Benchmark for Mn3Ta2O8 (I41/a)

### Lattice constant a
| source | value | notes |
|---|---|---|
| lab | 11.213 Å | 100 K, diffraction |
| r2SCANh | 11.23 Å | calculated |
| vdW-DF-cx | 11.2 Å | calculated |
| RPBE | 11.6 Å | calculated |
| PBE0 | 11.27 Å | calculated |
| rev-vdW-DF2 | 11.24 Å | calculated |
| LDA | 11.01 Å | calculated |
| HSE06 | 11.27 Å | calculated |
| MS2 | 11.22 Å | calculated |
| r2SCAN0 | 11.21 Å | calculated |
| AM05 | 11.2 Å | calculated |
| r²SCAN | 11.23 Å | calculated |
| PBE | 11.34 Å | calculated |
| PBEsol | 11.16 Å | calculated |
| r2SCAN+D4 | 11.21 Å | calculated |

### Lattice constant c
| source | value | notes |
|---|---|---|
| lab | 9.772 Å | 100 K, diffraction |
| r2SCAN+U | 9.83 Å | calculated |
| RPBE | 9.909 Å | calculated |
| optB86b-vdW | 9.799 Å | calculated |
| MS2 | 9.775 Å | calculated |
| vdW-DF2 | 9.977 Å | calculated |
| vdW-DF-cx | 9.77 Å | calculated |
| PBE0 | 9.816 Å | calculated |
| r²SCAN | 9.797 Å | calculated |
| HSE06 | 9.817 Å | calculated |
| vdW-DF3-opt2 | 9.792 Å | calculated |
| LDA | 9.641 Å | calculated |
| PBEsol | 9.743 Å | calculated |
| B3LYP | 9.901 Å | calculated |
| PBE | 9.86 Å | calculated |

### Volume
| source | value | notes |
|---|---|---|
| lab | 11.81 Å³/atom | 100 K, diffraction |
| RPBE | 12.83 Å³/atom | calculated |
| PBE+U | 12.51 Å³/atom | calculated |
| r2SCAN+U | 12.01 Å³/atom | calculated |
| HSE06 | 11.99 Å³/atom | calculated |
| PBE0 | 11.99 Å³/atom | calculated |
| optB86b-vdW | 11.88 Å³/atom | calculated |
| MS2 | 11.83 Å³/atom | calculated |
| rVV10 | 12.23 Å³/atom | calculated |
| vdW-DF-cx | 11.79 Å³/atom | calculated |
| PBE | 12.18 Å³/atom | calculated |
| r²SCAN | 11.89 Å³/atom | calculated |
| r2SCAN+D4 | 11.8 Å³/atom | calculated |
| PBEsol | 11.68 Å³/atom | calculated |
| LDA | 11.25 Å³/atom | calculated |